DFT results

Q: What does PBEsol give for Au2Si in Cmcm?
A: The volume is 19 Å³/atom.

Q: What does r2SCAN+D4 give for monoclinic ordered In0.25Al0.75Bi in Cm, no. 8?
A: The volume is 34 Å³/atom.

Task: estimate the PBEsol result for tetragonal ordered Ba5Mg0.5Cd0.5 in I4/mmm, no. 139.
Answer: volume 51 Å³/atom

Q: What does SCAN+rVV10 give for rock salt CsBr in Fm-3m, no. 225?
A: The volume is 47 Å³/atom.

Q: What does r2SCAN-L give for monoclinic ordered Si0.5Ge0.375Sn0.125 in Pm, no. 6?
A: The volume is 23 Å³/atom.

Q: What does PBEsol give for RbInSe in Cmcm (-1% uniaxial strain along [010])?
A: The volume is 33 Å³/atom.

Q: What does r2SCAN+D3(BJ)-ATM give for orthorhombic AlTiZnGa in Pmmm, no. 47?
A: The volume is 15 Å³/atom.

Q: What does r2SCAN+SOC give for V3Au2 in I4/mmm?
A: The volume is 15 Å³/atom.

Q: What does SevenNet-l3i5+D3(BJ) (machine-learned potential) give for Cu2ZnGeS3Te in Cm?
A: The volume is 20 Å³/atom.

Q: What does N12 give for MgCu2SnSe3Te in Cm?
A: The volume is 25 Å³/atom.

Task: estimate the r2SCAN+SOC result for InGa2AlSb2As2 in Cm.
Answer: volume 27 Å³/atom

Task: estimate the r2SCAN result for orthorhombic Al5Bi3Se3 in Pmm2, no. 25.
Answer: volume 30 Å³/atom

Q: What does PBEsol give for tetragonal Zn3InO4 in I-42m, no. 121?
A: The volume is 13 Å³/atom.

Q: What does r2SCAN give for MnZn2CoSe4 in P-42m (+1.5% uniaxial strain along [001])?
A: The volume is 23 Å³/atom.

Task: estimate the r2SCAN result for tetragonal La2Rh4NiPdB2 in I4/mmm, no. 139 (+3% uniaxial strain along [001]).
Answer: volume 16 Å³/atom

Task: estimate the r2SCAN result for rhombohedral ScInSe2 in R-3m, no. 166.
Answer: volume 26 Å³/atom

Q: What does AM05 give for cubic LiScAuIn in F-43m, no. 216?
A: The volume is 18 Å³/atom.

Task: estimate the PBEsol result for coesite (SiO2).
Answer: volume 12 Å³/atom
Experiment gives it a volume of 11.38 Å³/atom (diffraction).

Task: estimate the PET-OMAD-S+D3(BJ) (machine-learned potential) result for trigonal Al6P5As in P3m1, no. 156 (at 1 GPa).
Answer: volume 20 Å³/atom

Task: estimate the mBEEF result for Ga3AlPAs3 in P3m1 (+2% biaxial strain in the (0001) plane).
Answer: volume 23 Å³/atom

Q: What does LDA give for tetragonal Rb2HfBr6 in I4/m, no. 87?
A: The volume is 30 Å³/atom.

Task: estimate the r2SCAN result for monoclinic Na2HgSnSSe3 in Cm, no. 8.
Answer: volume 30 Å³/atom

Task: estimate the WC result for tetragonal Rh3Pt in I4/mmm, no. 139.
Answer: volume 14 Å³/atom

Q: What does HSE06 give for rhombohedral NiAuAg2 in R3m, no. 160 (remark: doubtful)?
A: The volume is 16 Å³/atom.

Q: What does SCAN+rVV10 give for rhombohedral graphite (C)?
A: The volume is 9 Å³/atom.
In experiments on it, the volume is 8.74 Å³/atom (diffraction).

Task: estimate the PET-OMAD-S (machine-learned potential) result for monoclinic ordered Ba0.5Sr0.5MoO4 in Pm, no. 6 (-0.8% biaxial strain in the (100) plane).
Answer: volume 16 Å³/atom

Q: What does SevenNet-0 (machine-learned potential) give for Cs2ZnO2 in Ibam?
A: The volume is 24 Å³/atom.

Task: estimate the optB88-vdW result for CdHg4Se3Te2 in Imm2.
Answer: volume 32 Å³/atom

Q: What does r2SCAN give for tetragonal Fr2NbSeI5 in I4mm, no. 107?
A: The volume is 44 Å³/atom.

Task: estimate the N12 result for YScAlN3 in P3m1.
Answer: volume 11 Å³/atom

Task: estimate the LDA result for tetragonal ordered Mg0.5Cd0.5O in I-42d, no. 122.
Answer: volume 14 Å³/atom

Q: What does r2SCAN give for In4GaAl3Sb8 in P-4m2?
A: The volume is 32 Å³/atom.